First-principles data

Task: estimate the PET-OMat-S (machine-learned potential) result for InScN2 (P3m1).
Answer: volume 15 Å³ per atom

Q: What does RPBE give for Mg<sub>2</sub>ZnCdO<sub>4</sub> (P-4m2, no. 115) (+2% uniaxial strain along [110])?
A: The volume is 14 Å³ per atom.

Q: What does DFT-PBEsol give for AlVO4 (Cmmm)?
A: The volume is 9 Å³ per atom.

Task: estimate the revPBE result for SnZn<sub>5</sub>S<sub>6</sub> (P3m1, no. 156).
Answer: volume 23 Å³ per atom

Task: estimate the DFT-PBE result for IrCuAl (F-43m, no. 216).
Answer: volume 15 Å³ per atom

Q: What does DFT (r2SCAN) give for Pb<sub>3</sub>SnC<sub>2</sub> (P-3m1, no. 164)?
A: The volume is 25 Å³ per atom.

Q: What does GFN1-xTB (tight binding) give for MoTiS<sub>4</sub> (Cmmm, no. 65)?
A: The volume is 19 Å³ per atom.

Q: What does DFT (LDA) give for demicheleite-(I) (BiSI) (-3% uniaxial strain along [100])?
A: The volume is 28 Å³ per atom.
Experimentally, unstrained BiSI (Pnma) has a volume of 29.62 Å³/atom (diffraction).